Computed values

HSE06 predicts that AlSb in P4_2/mnm, No. 136 (-1.5% uniaxial strain along [110]) has a theoretical VBM–CBM gap of 1.23 eV. When unstrained AlSb (F-43m) is measured, the band gap is 1.6 eV (300 K).
HSE06 gives CaMg2P2 in P-3m1 a theoretical VBM–CBM gap of 2.13 eV.
GW (G₀W₀@r²SCAN) predicts that Ga5P4Sb in R3m (at 4.5 GPa) (remark: doubtful) has a theoretical VBM–CBM gap of 0.74 eV.
HSE06 gives BaIrNiAu in R3m a theoretical VBM–CBM gap of 0.00 eV.
HISS gives CdLi2GeBr6 in R3, No. 146 a theoretical VBM–CBM gap of 3.77 eV.
HSE06 predicts that MgNaP in R-3m, No. 166 (on the lattice of NaMgAs) has a theoretical VBM–CBM gap of 2.06 eV.
HSEsol predicts that PdLa2Mg2 in I4/mmm, No. 139 (+3% biaxial strain in the (001) plane, other dimensions held) has a theoretical VBM–CBM gap of 0.00 eV.
HSE06 predicts that CdZn4S3Se2 in R3m (on the lattice of MgZn4S3Se2) has a theoretical VBM–CBM gap of 2.40 eV.
HISS predicts that SnSeTe in P-3m1, No. 164 (-1.5% biaxial strain in the (0001) plane) has a theoretical VBM–CBM gap of 0.00 eV.
PBEsol predicts that HfZnN2 in I-42d, No. 122 has a theoretical VBM–CBM gap of 2.08 eV.
HSE12s predicts that NbN in Fm-3m has a theoretical VBM–CBM gap of 0.00 eV. In the lab, NbN (Fm-3m) shows a band gap of 0 eV (a metal, no gap).
HSE06 gives SnRhV in F-43m, No. 216 (on the lattice of TaRhSn) a theoretical VBM–CBM gap of 1.36 eV.